Sc3Rb2CuO6 [C2/m, no. 12] was studied in hybrid DFT (HSE06), where its ΔE_f equals -2.60 eV atom⁻¹.
beta-ZrSi [Cmcm, no. 63] was studied in DFT (r2SCAN), where its a equals 3.773 Å, its lattice parameter b equals 9.945 Å, its cell parameter along the c axis equals 3.756 Å, its D_calc equals 5.623 g cm⁻³, its nearest-neighbor distance averaged over all atoms equals 2.591 Å and its shortest Zr–X distance (X any atom) equals 2.744 Å. In the lab, ZrSi (Cmcm) shows a = 3.764, b = 9.917, c = 3.748 Å (diffraction, on the paper's own axes). In the lab, ZrSi (phase not stated) shows a density of 5.56 g/cm³ (X-ray).
Within DFT (PBEsol), CuBSSe [I212121, no. 24] is found to have a reciprocal of the direction-averaged inverse hole effective mass of 0.606 m0, a Voigt–Reuss–Hill shear modulus of 57.99 GPa, an E_VRH of 148.7 GPa, a ν_VRH of 0.282 and a polycrystalline longitudinal elastic wave velocity v_l of 6.112 km s⁻¹.
LaGeS [P4/nmm, no. 129] was studied in hybrid DFT (HSE06), where its mean atomic volume equals 24.1 Å³/atom.
AlB3As4 [R3m, no. 160] (8 GPa) was studied in hybrid DFT (HSE06), where its computed electronic band gap equals 0.31 eV.
Within HSEsol, Hf6TaNbAl4 [C2/m] is found to have a mean atomic volume of 18.7 Å³/atom.
Within PET-OMAD-S (machine-learned potential), Sc3Al2N5 [R-3m] is found to have a κ_l,avg (300 K) of 19.24 W/mK, a 300 K lattice thermal conductivity (LTC) transverse to the c axis of 20.86 W/mK, a c-axis component of the lattice thermal conductivity tensor at 300 K of 16.01 W/mK and a mean phonon thermal conductivity κ_ph at 300 K, excluding phonon-isotope scattering of 19.25 W/mK.
Within DFT (PBEsol), BaMgGa3 [I-4m2] is found to have a ΔE_f of -0.42 eV atom⁻¹.
Within RS-DDH, Ag2PbBr4 [C2/m, no. 12] (biaxial ε_∥ = +0.75%, (010) plane) is found to have a computed min. direct gap of 4.234 eV.
ZrGeSb [P4/nmm, no. 129] was studied in hybrid DFT (HSE06) (remark: without LO-TO splitting), where its highest optical phonon frequency at Γ equals 219 cm⁻¹.
Within DD-RSH-CAM, CsTlBr2 [R-3m] is found to have a computed electronic band gap of 5.32 eV.
Within DFT (PBEsol), Ti4NiPt3Ge4 [P-43m, no. 215] (remark: doubtful) is found to have an ε_∞ (isotropic average) of 20.13 and an orientationally averaged refractive index in the long-wavelength limit of 4.487.
Within DFT (r2SCAN), RhCo4 [R-3m, no. 166] is found to have a computed electronic band gap of 0.00 eV.
Ba4LiZn3Ge4 [I-42m, no. 121] was studied in PET-OMat-S (machine-learned potential), where its minimum optical phonon frequency ω_min at the Γ point (imaginary modes negative) equals 57.36 cm⁻¹.
rutile-type ZrO2 was studied in DFT (LDA), where its mean atomic volume equals 12.3 Å³/atom. Experimentally, ZrO2 (P21/c) has a volume of 11.88 Å³/atom (diffraction).
Within PET-OMAD-S+D3(BJ) (machine-learned potential), S [C2221] (-0.75% biaxial strain in the (001) plane) is found to have a mean atomic volume of 21.1 Å³/atom. Measurements on unstrained S (Fddd) find a volume of 25.78 Å³/atom (diffraction).